Compound  Symmetry  Method  Remark  Result  experiment
Al6 C3 S2 Te1  #5  r2SCAN  doubtful: the gap is so narrow that the bands may be inverted  hole effective mass (harmonic mean over directions) 0.398 m_0  -
beta-cristobalite SiO2  I-42d  HSE06  -  calculated lowest direct bandgap 7.590 eV  SiO2 (P42/mnm): optical gap = 8.75 eV (single crystal, 290 K, optical absorption threshold)
Na6 O1 Te2  #225  evGW0@PBEsol  -  calculated lowest direct bandgap 1.830 eV  -
Hf1 S1 Se1  #186  HSE06+D3(BJ)  -  calculated energy band gap 1.31 eV  -